Calculated properties

We ran DFT-PBEsol on MoN2Ti [P-6m2, no. 187] and found that its E_form is -1.2 eV/atom.
When LiS2Y [R-3m, no. 166] (lattice fixed to that of LiYSe2) is calculated with r²SCAN+rVV10, the hole conductivity effective mass (directional harmonic mean) is 0.984 m₀.
We ran DFT-PBEsol on AuIn2 [Fm-3m, no. 225] (+2% uniaxial deformation along [110]) and found that its λe-ph is 0.399 and its electronic mean free path at T = 300 K is 15.10 nm.
We ran DFT-PBE on antifluorite disodium telluride and found that its mean atomic volume is 33 Å³/atom. When it is measured, the volume is 32.42 Å³/atom (diffraction).
We ran DFT-PBEsol on In3La [Pm-3m, no. 221] (+3% uniaxial deformation along [110]) and found that its mean atomic volume is 26 Å³/atom.
We ran DFT-r2SCAN on AlCNb2 MAX phase [P63/mmc, no. 194] and found that its mean density of states in a window of roughly ±0.2 eV centred on EF is 0.371 states/eV per atom.
We ran DFT-r2SCAN on C15 HfW2 and found that its E_form is -0.2 eV/atom.
When Zn2STe [P-4m2] is calculated with DFT (LDA), the mean atomic volume is 23 Å³/atom.
When Li2CuSb [F-43m] is calculated with PET-OMat-S (machine-learned potential), the Hill shear modulus is 28.49 GPa, the E_VRH is 72.53 GPa, the C11 is 68.30 GPa, the C12 is 45.73 GPa, the C44 is 51.97 GPa and the ν_VRH is 0.273.
When half-Heusler GeNiTi [F-43m, no. 216] is calculated with DFT (LDA), the mean atomic volume is 14 Å³/atom.
When HfTaCu2 [P-6m2] (on the lattice of TiTaCu2) is calculated with DFT-r2SCAN, the average nearest-neighbor distance is 2.726 Å and the average distance from the Hf site to its 12 nearest neighbors is 2.778 Å.
When β-mercury(II) sulfide is calculated with WC, the computed Eg is 0.0 eV. When HgS (F-43m) is measured, the optical gap is 0.54 eV (film, absorption edge from transmission and reflection).